Simulation summary

Ba3Ge4 (Immm) (at 6 GPa) was studied in r²SCAN, where its density of states within about 0.2 eV of the Fermi level equals 0.413 states/eV per atom.
When unstrained CuF2 (monoclinic distorted rutile, P21/c) is measured, the ordered moment is 0.75 μB (for Cu, neutron powder diffraction). CuF2 (Cmce) (lattice fixed to that of AuF2) was studied in LDA, where its density of states within about 0.2 eV of the Fermi level equals 0.724 states/eV per atom and its largest spin moment on one atom equals 0.000 μB.
1T-NbS2 (P-3m1) (at 0.5 GPa) was studied in r²SCAN+D3(BJ), where its density of states within about 0.2 eV of the Fermi level equals 0.599 states/eV per atom and its mean Fermi velocity equals 4.518 10⁵ m/s.
Co5Al4Si (P4/mmm) was studied in HISS, where its density of states within about 0.2 eV of the Fermi level equals 0.212 states/eV per atom and its largest spin moment on one atom equals 1.045 μB.
V2Re7 (P-3m1) (-2.4% (0001) biaxial strain) was studied in r²SCAN+SOC, where its density of states within about 0.2 eV of the Fermi level equals 0.702 states/eV per atom, its energy relative to the unstrained cell equals 34.14 meV/atom and its mean in-plane stress, positive in tension equals -16.18 GPa.
Within r²SCAN, PdAu6In2 (C2/m) is found to have a density of states within about 0.2 eV of the Fermi level of 0.269 states/eV per atom.
Within HSE06, Nb7Mo (P4/mmm) is found to have a density of states within about 0.2 eV of the Fermi level of 0.982 states/eV per atom.
Pd6BiAs (R-3m) (+0.75% uniaxial strain along [0001]) was studied in PBEsol, where its density of states within about 0.2 eV of the Fermi level equals 0.609 states/eV per atom, its energy relative to the unstrained cell equals 0.475 meV/atom and its uniaxial stress, positive in tension equals 1.224 GPa.
Within r²SCAN+D3(BJ), SbP5 (Cm) (-4.5% (001) biaxial strain) is found to have a density of states within about 0.2 eV of the Fermi level of 0.179 states/eV per atom, an energy relative to the unstrained cell of 35.66 meV/atom and a mean in-plane stress, positive in tension of -6.365 GPa.
CeCoGeH (P4/nmm) (-0.8% (110) biaxial strain) was studied in PBEsol (remark: doubtful: the average over energy may be far from the value at the Fermi level itself, and can even change the other way), where its density of states within about 0.2 eV of the Fermi level equals 1.246 states/eV per atom.
Within PBEsol, TaCo3Si5 (Imm2) is found to have a density of states within about 0.2 eV of the Fermi level of 0.404 states/eV per atom.
Within r²SCAN, PtAgF6 (R-3) is found to have a density of states within about 0.2 eV of the Fermi level of 1.016 states/eV per atom.
Within vdW-DF3-opt1, Ta2Si (I4/mcm) ([110] axis strained by +2.4%, remaining dimensions unchanged) is found to have a density of states within about 0.2 eV of the Fermi level of 0.585 states/eV per atom, an energy relative to the unstrained cell of 10.12 meV/atom and a uniaxial stress, positive in tension of 8.342 GPa.
Cu4Ag3Sn3 (P3m1) (lattice fixed to that of Cu4In3Sn3) was studied in LAK (remark: doubtful), where its density of states within about 0.2 eV of the Fermi level equals 0.363 states/eV per atom.
TaGeW2Si2 (Amm2) (at 10 gigapascals) was studied in HSEsol, where its density of states within about 0.2 eV of the Fermi level equals 0.432 states/eV per atom.
Within PBEsol, SmAgPb (P6_3mc) (remark: doubtful: the run may have ended in a false, metastable or unconverged electronic or spin state) is found to have a density of states within about 0.2 eV of the Fermi level of 3.865 states/eV per atom and a spin polarisation near the Fermi level of 86.74 %.